Simulation summary

PBE+D3(BJ) gives tetragonal RbKO in P4/nmm, No. 129 (remark: doubtful: it includes the strain energy of another functional's geometry) a formation energy of -0.98 eV per atom.
GGA-PBE gives tetragonal TaVS<sub>5</sub> in I4mm, No. 107 (external pressure of 3 GPa) a density of states within about 0.2 eV of the Fermi level of 0.537 states/eV per atom.
r2SCAN meta-GGA gives monoclinic Na<sub>2</sub>Zn<sub>2</sub>O<sub>3</sub> in P2<sub>1</sub>/c, No. 14 a hole mass (harmonic mean over directions) of 0.765 m_e.
GGA-PBEsol predicts that rhombohedral Cs<sub>2</sub>Cd<sub>2</sub>Br<sub>3</sub>F<sub>3</sub> in R-3m, No. 166 has a lowest optical phonon at the zone centre (negative if imaginary) of -44.11 cm⁻¹.
r2SCAN meta-GGA gives cubic CuPtSb in F-43m, No. 216 a density of states within about 0.2 eV of the Fermi level of 0.437 states/eV per atom, a mean Fermi velocity of 9.314 10⁵ m/s, a shear modulus (Hill average) of 8.66 GPa, a Young's modulus (Hill average) of 25.42 GPa, an elastic constant C11 of 138.4 GPa and an elastic constant C12 of 131.5 GPa.
GGA-PBE gives KLiTa2O6 in R3 (+2% uniaxial strain along [0001]) a mean electron effective mass of 0.73 electron masses.
GGA-PBEsol predicts that B27 titanium monosilicide (external pressure of 7.5 GPa) has a lattice constant a of 6.336 Å, a lattice constant b of 3.576 Å, a lattice constant c of 4.899 Å, a density of 4.545 g/cm³, a mean distance to the nearest neighbour of 2.434 Å and a shortest distance from Si to its first shell of neighbours of 2.360 Å. As measured, TiSi (Pnma) has a = 6.55, b = 3.64, c = 4.99 Å (published cell of synthetic TiSi, on the paper's own axes). As measured, TiSi (yeite, FeB type, Pnma) at ambient pressure has a density of 4.24 g/cm³ (single crystal, calculated from EBSD cell and empirical formula).
GGA-PBEsol predicts that orthorhombic Ti<sub>2</sub>N<sub>2</sub>O in Cmc2<sub>1</sub>, No. 36 (-0.75% equibiaxial strain in (010)) has a computed smallest direct gap of 2.175 eV.
rigid-ion Morse (force field) predicts that K2NiF4-type strontium orthostannate in I4/mmm, No. 139 (+2% biaxial strain parallel to (100), zero out-of-plane strain) has an energy relative to the unstrained cell of 9.456 meV/atom and a mean in-plane stress, positive in tension of 4.758 GPa.
PET-OMat-S+D3(BJ) (machine-learned potential) gives W2Mo2S7Se in Cm (+2.4% biaxial strain in the (100) plane) an energy relative to the unstrained cell of 16.11 meV/atom and a mean in-plane stress, positive in tension of 5.847 GPa.
revTPSS predicts that Ba2ZrTiO6 in P4mm has a computed smallest direct gap of 2.141 eV.
PBE0 predicts that orthorhombic CsFeS<sub>2</sub> in Immm, No. 71 has a net magnetic moment of 0.00 μB per atom.
GGA-PBE gives rhombohedral PbGe<sub>9</sub> in R3m, No. 160 a volume of 26.0 Å³ per atom.
GGA-PBE predicts that silver has a volume of 17.8 Å³ per atom. Experimentally, it has a volume of 16.87 Å³/atom (diffraction).
PET-OMAD-S (machine-learned potential) predicts that orthorhombic TaVN<sub>2</sub> in Imm2, No. 44 has a volume of 9.6 Å³ per atom.
PBE+D3(BJ) predicts that hexagonal Al<sub>2</sub>SeS in P-6m2, No. 187 (-2.4% equibiaxial strain in (0001)) has a lowest optical phonon at the zone centre (negative if imaginary) of 24.28 cm⁻¹ and a mean electronic relative permittivity of 6.646.